Calculated properties

NbTiN2 (space group P-3m1), (10-10) surface, 5.0 Å film by r2SCAN -> calculated bandgap energy 0.00 eV
monoclinic ordered Al0.5Ga0.5As (010) surface (space group Cm, #8), 9.9 Å thin film by AM05 -> calculated bandgap energy 1.45 eV
ordered PtS0.5Se1.5, nanosheet by PBEsol -> calculated bandgap energy 1.39 eV
In2GaAs3 (space group Imm2), (010) surface, 12.6 Å film by HSE06 -> calculated bandgap energy 1.23 eV
SrCdF4 (space group R-3m), (11-20) surface, 4.0 Å film by HSE06@PBE -> calculated bandgap energy 6.51 eV
WZ indium arsenide (11-20) surface, 8.5 Å thin film by PBE -> calculated bandgap energy 1.34 eV; vs measured: InAs (wurtzite, P63mc): band gap 0.44 eV (nanostructure, 300 K, polarized photocurrent spectroscopy)
SrPbZrTiO6 (space group Pmm2) by LDA -> calculated bandgap energy 2.33 eV
IrAsI, sheet by PBE -> calculated bandgap energy 0.00 eV
monoclinic Ir3 Rh1 (010) surface (space group C2/m, #12), 8.1 Å thin film by PBEsol -> calculated bandgap energy 0.00 eV
GeO2 (germanium dioxide), thin (0001)-oriented layer, with a thickness of about 10 Å by HSE06 -> calculated bandgap energy 5.12 eV
rhombohedral Cs2O (cesium oxide) (space group R-3m, #166), (11-20) slab, 10.7 Å thin film by HSE06@PBE -> calculated bandgap energy 1.82 eV; vs measured: bulk Cs2O (R-3m): band gap 2.0 eV
trigonal ordered Cd0.5Zn0.5Se0.5Te0.5 (space group P3m1, #156) by PBE0 -> calculated bandgap energy 1.50 eV
hexagonal Al2 Bi2 Cl8 Cu2 S3 (space group P63/m, #176) by HSE06 -> calculated bandgap energy 2.21 eV
LiNbO3-type magnesium metasilicate (11-20) surface, 9.8 Å thin film by LDA -> calculated bandgap energy 3.28 eV; vs measured: bulk MgSiO3 (enstatite, Pbca): band gap 8.8 eV (300 K, normal-incidence specular reflectance)
Zr2N2O (space group Pnma), (001) surface, 4.2 Å film by PBEsol -> calculated bandgap energy 0.99 eV
hexagonal BN (boron nitride) (space group P-6m2, #187) by HSE06 -> calculated bandgap energy 5.67 eV; vs measured: optical gap 6.04 eV (deep-UV cryogenic micro-photoluminescence of the exciton)
CrMnTe2 (space group R3m), (11-20) surface, 6.6 Å film by PBEsol -> calculated bandgap energy 0.00 eV
monoclinic ordered Mg0.4Cd0.2Hg0.4S0.4Te0.6 (010) surface (space group Cm, #8), 6.5 Å thin film by HSE06 -> calculated bandgap energy 2.48 eV
HP3-silicon disulfide (110) surface, 11.4 Å thin film by TPSS -> calculated bandgap energy 2.62 eV
triclinic ordered YTa0.5Nb0.5O4 (space group P1, #1) by HSE06@PBE -> calculated bandgap energy 4.71 eV
rocksalt lead selenide (001) surface (space group Fm-3m, #225), 18.5 Å thin film by WC -> calculated bandgap energy 0.84 eV; vs measured: bulk PbSe (Fm-3m): band gap 0.28 eV (300 K, direct)
graphite (C) (space group P63/mmc) by HSE06 -> calculated bandgap energy 0.00 eV; vs measured: band gap 0.0 eV (graphite, 0 K)
niningerite (magnesium sulfide) by r2SCAN -> calculated bandgap energy 3.45 eV
orthorhombic As1 Ga1 In2 Sb2 (space group Imm2, #44) by PBE+D3 -> calculated bandgap energy 0.00 eV